optPBE-vdW run on AgC2N3 [Pnma, No. 62], Te replacing Ag (Te_Ag), substituted fraction x = 1/8 (remark: doubtful: it includes the strain energy of another functional's geometry) finished: substitution energy E_sub = 1.61 eV
TASK run on SnSb2Te4 [R-3m, No. 166], Ag replacing Sn (Ag_Sn), substituted fraction x = 1/4 finished: computed largest eigenvalue gap in the neighborhood of the Fermi level = 0.711 eV, computed electronic gap between occupied and empty levels = 0.000 eV
HISS+SOC run on Ca2AuGa [P4/mmm, No. 123] finished: computed band gap = 0.00 eV
r2SCAN run on Sc5Ag4Zn [P4/mmm, No. 123] finished: length of lattice vector a = 3.404 Å, lattice parameter c = 16.95 Å, mass density = 6.100 g/cc, nearest-neighbor distance averaged over all atoms = 2.935 Å, smallest interatomic separation = 2.898 Å
BEEF-vdW run on MgPtAl5 [P4/mmm, No. 123], Zn replacing Al (Zn_Al) (11-fold site), substituted fraction x = 1/20 finished: DOS near EF (about ±0.4 eV) = 0.339 states/eV per atom
r2SCAN run on delta-AuSn, Sc replacing Au (Sc_Au), substituted fraction x = 1/16 finished: DOS near EF (about ±0.4 eV) = 0.365 states/eV per atom
r2SCAN run on Ca2PF [Pmmn, No. 59] finished: ΔHf = -2.41 eV/atom
PET-MAD-S 1.6 (machine-learned potential) run on AuCu5 [P-62m, No. 189], (10-10) slab, film 11.7 angstroms in thickness finished: surface formation energy = 1.65 J/m^2
MS1 run on La4PdPSe2 [P2/m, No. 10] finished: computed band gap = 0.00 eV
HSE06 run on MgSn5Te6 [C2/m, No. 12], (010) slab, film 13.2 angstroms in thickness (remark: doubtful: it includes the strain energy of another functional's geometry) finished: surface formation energy = 0.22 J/m^2
BEEF-vdW run on Mg3RhCu2 [P-3m1, No. 164] (remark: doubtful: it includes the strain energy of another functional's geometry) finished: ΔHf = -0.25 eV/atom
rVV10 run on tetradymite Bi2Te2S, Mg replacing Bi (Mg_Bi), substituted fraction x = 1/14 finished: computed largest eigenvalue gap in the neighborhood of the Fermi level = 0.357 eV, computed electronic gap between occupied and empty levels = 0.000 eV; vs observed: undoped Bi2Te2S (R-3m): band gap = 0.22 eV (polycrystal, from the Seebeck coefficient against temperature)